First-principles data

formula & space group & case & method & remark & result & observed \\
\hline
Al$_3$P$_2$As & Imm2, orthorhombic & - & PET-OMat-S (machine-learned potential) & without LO-TO splitting & highest optical phonon frequency at Γ 424 cm^-1 & - \\
CdZnS2 & P3m1 & - & r2SCAN+rVV10 & - & theoretical E$_g$ 1.8 eV & - \\
Al1 Br4 Li1 & - & free-standing 2D crystal, with the lattice vectors of LiAlCl$_{4}$ & DFT-PBE & - & E$_{vac}$ − E$_{VBM}$ 6.3 eV & - \\
Pb$_4$C$_3$Ge & Amm2, orthorhombic & -3% biaxial strain in the (010) plane & DFT-r2SCAN & doubtful & energy relative to the unstrained structure 17.06 meV per atom & - \\
Eu$_2$GaAl$_3$ & R-3m, rhombohedral & -2.25% biaxial strain in the (0001) plane & DFT-r2SCAN & - & total magnetic moment per atom 2.4 μB per atom & - \\
WMoO$_6$ & - & two-dimensional structure & DFT-PBEsol & - & hole effective mass m$_h$* harmonically averaged over directions 1.189 m₀ & - \\
Mg$_3$ZnO$_4$ & Pm-3m, cubic & - & DFT-PBE & - & ρ 4.305 g/cm^3; average nearest-neighbour interatomic distance 2.137 angstrom; cell parameter a 4.273 angstrom; minimum Zn–neighbor distance d$_{min}$ 2.137 angstrom & - \\
YSc$_2$In$_3$N$_6$ & Cm, monoclinic & - & DFT-PBEsol & - & volume per atom 12 Å^3/atom & - \\
In$_2$AlN$_3$ & Imm2, orthorhombic & - & DFT-r2SCAN & - & volume per atom 14 Å^3/atom & - \\
Al$_8$Se$_5$S$_3$ & Pm, monoclinic & +2.4% biaxial strain in the (001) plane & PBE+D3(BJ) & - & first-shell Al bond distance (max.) 2.566 angstrom; perpendicular strain ε$_⊥$ along the (001) normal -1.303 % & - \\
Pb2ZrTiO6 & P4mm & - & DFT-PBEsol & - & theoretical E$_g$ 2.3 eV & - \\
LaSi2NbO8 & I-4m2 & - & DFT-r2SCAN & - & theoretical E$_g$ 2.6 eV & - \\
Ag$_3$CuAl$_8$ & C222, orthorhombic & -1.6% biaxial strain in the (001) plane & DFT-r2SCAN & - & first-shell Ag bond distance (max.) 2.795 angstrom; perpendicular strain ε$_⊥$ along the (001) normal 1.331 % & - \\
Ni$_5$AuZn$_6$ & Pmmm, orthorhombic & - & DFT-PBEsol & - & density of states N(E) averaged over approximately E$_F$ ± 0.4 eV 0.346 states/eV per atom; G$_H$ 64.84 GPa; Young's modulus (Voigt–Reuss–Hill average) 172.3 GPa & - \\
LiBiNF & R3m, rhombohedral & - & PBE+D3(BJ) & - & lowest optical phonon frequency at Γ (imaginary shown as negative) 59.12 cm^-1 & - \\
LiLaPbP$_2$ & Pmmm, orthorhombic & - & DFT-r2SCAN & - & density of states N(E) averaged over approximately E$_F$ ± 0.2 eV 0.262 states/eV per atom & - \\
NbMo$_3$ & Cmmm, orthorhombic & - & WC & - & density of states N(E) averaged over approximately E$_F$ ± 0.2 eV 0.509 states/eV per atom; avg. Fermi velocity v$_F$ 7.201 10⁵ m/s & - \\
MnFeAlSb & P2$_1$, monoclinic & +1.5% uniaxial strain along [001] & DFT-PBE & - & total magnetic moment per atom 0.8 μB per atom & - \\
Hg$_7$S$_2$Se$_5$ & R3m, rhombohedral & - & MACE-MPA-0 (machine-learned potential) & - & G$_H$ 13.29 GPa; Young's modulus (Voigt–Reuss–Hill average) 36.01 GPa; C$_{11}$ 63.87 GPa; C$_{12}$ 31.41 GPa; C$_{13}$ 26.92 GPa; C$_{33}$ 72.21 GPa & - \\
Mo4Se7Te & Pm & +3% biaxial strain in the (001) plane & GW (G₀W₀@PBE) & - & theoretical minimum direct energy gap 1.309 eV & - \\
Hf3ZrO8 & I-42m & +1% biaxial strain in the (001) plane & DFT-PBE & - & energy relative to the unstrained structure 3.669 meV per atom; ⟨σ$_∥$⟩ (tension positive) 5.462 GPa & - \\
SnReS2Se2 & P3m1 & - & r2SCAN+D3(BJ) & - & volume per atom 21 Å^3/atom & - \\
SnO & Pmn2$_1$, orthorhombic & +1% uniaxial strain along [001] & PBEsol+D3(BJ) & doubtful: it relaxed to a cell whose proportions differ from the given one's by over 8%; without LO-TO splitting & highest optical phonon frequency at Γ 458 cm^-1 & - \\
CdSSe$_4$ & Pmn2$_1$, orthorhombic & -1.6% uniaxial strain along [100] & r2SCAN+D3(BJ) & doubtful & electron band mass 1.04 m₀ & - \\
YScAl2N4 & C2 & - & SevenNet-0 (machine-learned potential) & - & volume per atom 11 Å^3/atom & - \\
Ag$_3$BiO$_3$ & R3c, rhombohedral & - & PBE+D3 & - & hole effective mass m$_h$* harmonically averaged over directions 1.238 m₀ & - \\
Ca$_2$FeTeO$_6$ & Fm-3m, cubic & - & DFT-PBEsol & - & volume per atom 12 Å^3/atom & - \\
SiC$_7$ & P-43m, cubic & - & non-SCC DFTB+LJ (tight binding) & - & volume per atom 7 Å^3/atom & - \\
SrCaMg4 & P63mc & -3% biaxial strain in the (0001) plane & DFT-PBEsol & - & volume per atom 28 Å^3/atom & - \\
beta-quartz SiO$_2$ & - & +1.2% biaxial strain in the (0001) plane & SevenNet-0 (machine-learned potential) & - & energy relative to the unstrained structure 1.735 meV per atom; ⟨σ$_∥$⟩ (tension positive) 1.651 GPa & - \\
CuSO4 & Pnma & - & MACE-MPA-0 (machine-learned potential) & - & volume per atom 12 Å^3/atom & volume 11.36 Å³/atom (diffraction) \\
Ti$_2$VCN$_2$ & C2/m, monoclinic & -1.5% biaxial strain in the (100) plane & CHGNet 0.3.0 (machine-learned potential) & - & energy relative to the unstrained structure 3.562 meV per atom; ⟨σ$_∥$⟩ (tension positive) -4.058 GPa & - \\